DFT results

Crystal; Space group; Method; Volume [Å³/atom]; measured
tetragonal TlReO4; -; r2SCAN meta-GGA; 18; TlReO4 (P21/c): volume 18.22 Å³/atom (diffraction)
Na2MnCl6; R-3; r2SCAN meta-GGA; 24; -
LiBeBO3; P1; r2SCAN meta-GGA; 8; LiBeBO3 (P-1): volume 8.54 Å³/atom (293 K, diffraction)
LiAlS2; Pmc21; r2SCAN+rVV10; 20; -
Ca5Ni2O8; #71; r2SCAN meta-GGA; 13; -
Er(OH)2Cl; #11; DFT (PBE); 12; volume 11.92 Å³/atom (140 K, diffraction)
defect chalcopyrite ZnGa2Se4; -; HSEsol; 24; -
Zn2TeS; #122; HSEsol; 23; -
Cs2FeSnF6; Immm; r2SCAN+U; 18; -
Mg3Ti4Mo2N9; #88; r2SCAN meta-GGA; 10; -
PbFCl-type GdOBr; P4/nmm; DFT (PBE); 24; -
AuCu3-type ThIn3; -; r2SCAN meta-GGA; 26; volume 30.51 Å³/atom (diffraction)
Ba3Mn4Pd2As6; #139; r2SCAN meta-GGA; 23; -
V3OF5; #31; r2SCAN meta-GGA; 12; -
CaNi2GeAs; P4/nmm; r2SCAN+rVV10; 16; -
LiNbO3; #12; r2SCAN meta-GGA; 17; LiNbO3 (R3c): volume 10.61 Å³/atom (293 K, diffraction)